First-principles data

Within r2SCAN, Cu2MgGeS2Te2 (Fmm2) (remark: without LO-TO splitting) is found to have a highest zone-center phonon of 316 cm-1.
Within r2SCAN, cesium mercury zirconium sulfide (Cs2Hg3Zr2S8) (P-1, #2) (remark: doubtful) is found to have an electron effective mass of 0.54 m_e.
Within AM05, BaY3Pd intermetallic (Pm-3m, #221) is found to have a formation energy of -0.19 eV/atom.
Ga2AlPAs2 (P3m1) (+0.75% biaxial strain in the (0001) plane) was studied in evGW0@r2SCAN, where its calculated smallest direct gap equals 2.154 eV.
Within r2SCAN, potassium indium iodide (KInI2) (R3m, #160) is found to have a highest zone-centre vibration of the computed cell of 112.6 cm⁻¹.
Within PBEsol, Li2LuS3SeY (Pm, #6) is found to have a volume of 19.8 Å³/atom.
cobalt gallium selenide (CoGa2Se4) (I-42m, #121) (-0.75% biaxial strain parallel to (001)) was studied in r2SCAN+rVV10, where its volume equals 23.1 Å³/atom.
Within LDA, AlB2-type tantalum diboride is found to have a density of states within about 0.2 eV of the Fermi level of 0.326 states/eV per atom and a mean Fermi velocity of 9.044 10⁵ m/s.
Within HISS, AsBNb2 (P6_3/mmc, #194) (remark: without LO-TO splitting) is found to have a highest zone-center phonon of 643 cm-1.
TaPO (P21/c) was studied in r2SCAN, where its formation energy equals -1.52 eV/atom.
ordered AlP0.25As0.75 (Pmm2, #25) was studied in GFN1-xTB (tight binding), where its shear modulus (Hill average) equals 30.48 GPa, its Young's modulus (Hill average) equals 79.65 GPa, its Poisson's ratio (Hill average) equals 0.306, its Vickers hardness (empirical estimate) equals 4.603 GPa, its longitudinal speed of sound in a polycrystal equals 5.583 km/s and its transverse speed of sound in a polycrystal equals 2.950 km/s.
Within HSEsol+SOC, Mg2AuAg intermetallic (Fm-3m, #225) is found to have a density of states within about 0.2 eV of the Fermi level of 0.238 states/eV per atom and a mean Fermi velocity of 13.95 10⁵ m/s.
Within r2SCAN+D3(BJ), SrLa2O2F4 (I4/mmm) is found to have a formation energy of -4.11 eV/atom.
AlAs3GaIn2P (Cm, #8) (+2% biaxial strain parallel to (001)) was studied in HSE06, where its lattice constant a equals 13.96 Å, its lattice constant b equals 4.210 Å, its lattice constant c equals 7.063 Å, its density equals 4.743 g/cm³, its mean distance to the nearest neighbour equals 2.478 Å and its shortest distance from In to its first shell of neighbours equals 2.573 Å.
tin diselenide (I-42d, #122) (-3% [110] uniaxial strain) was studied in r2SCAN, where its volume equals 31.9 Å³/atom. Experiment gives unstrained SnSe2 (P-3m1) a volume of 25.64 Å³/atom (diffraction).
Within PET-OMat-S (machine-learned potential), As2Bi6La3Sb (C2/m, #12) (-1% biaxial strain parallel to (010)) (remark: doubtful: it relaxed to a cell whose proportions differ from the given one's by over 8%) is found to have an energy relative to the unstrained cell of 2.102 meV/atom and a mean in-plane stress, positive in tension of -1.166 GPa.
scandium gallium indium nitride (Sc3GaInN5) (Imm2, #44) was studied in HSE06, where its formation energy equals -1.16 eV/atom.
Within r2SCAN, cadmium cyanamide (R-3m, #166) (+1.5% [1-100] uniaxial strain) is found to have an energy relative to the unstrained cell of 0.655 meV/atom and a uniaxial stress, positive in tension of 1.207 GPa.
Within HSE06+D3(BJ), HfI2O (Cm, #8) is found to have a calculated band gap of 1.83 eV.
Within GFN1-xTB (tight binding), aluminum gallium phosphide (Al2GaP3) (R3, #146) (remark: without LO-TO splitting) is found to have a highest zone-center phonon of 380 cm-1.
Within LDA, lead cadmium selenide (PbCdSe2) (R3m, #160) is found to have a bulk modulus of 42 GPa.
Within r2SCAN, MoPd intermetallic (Pmma, #51) is found to have a density of 11.18 g/cm³, a mean distance to the nearest neighbour of 2.719 Å, a lattice constant a of 4.460 Å, a lattice constant b of 2.719 Å, a lattice constant c of 4.957 Å and a mean distance from the Pd site to its 12 nearest neighbours of 2.772 Å.
Fe4CoNi intermetallic (P2/m, #10) was studied in PBEsol, where its calculated band gap equals 0.00 eV.
Within PET-OMAD-S (machine-learned potential), CdMgSTe (R3m, #160) is found to have a volume of 28.3 Å³/atom.